Within HSE06, Mg2MnVN4 in #31 is found to have a computed band gap of 0.00 eV. Within HSE06, RbCeCoO4 in #11 is found to have a computed band gap of 3.16 eV. Within HSE06, Ni15In4Si in #123 is found to have a computed band gap of 0.00 eV. Within r2SCAN, Sr2GaPaO6 in #14 is found to have a computed band gap of 3.62 eV. SrPrCuTe3 in Cmcm was studied in HSE06 (remark: 4f levels left out), where its computed band gap equals 1.11 eV. Experimentally, YVO4 (I41/amd) has a band gap of 3.8 eV (zircon, single crystal, optical absorption and reflectance). YVO4 in I41/amd was studied in GW (G0W0 from r2SCAN), where its computed band gap equals 5.20 eV. Within HSE06, Na2Sm2PaS6 in #12 (remark: 4f levels left out) is found to have a computed band gap of 1.77 eV. Ba2Ca2Mg3 in #65 was studied in r2SCAN, where its computed band gap equals 0.00 eV.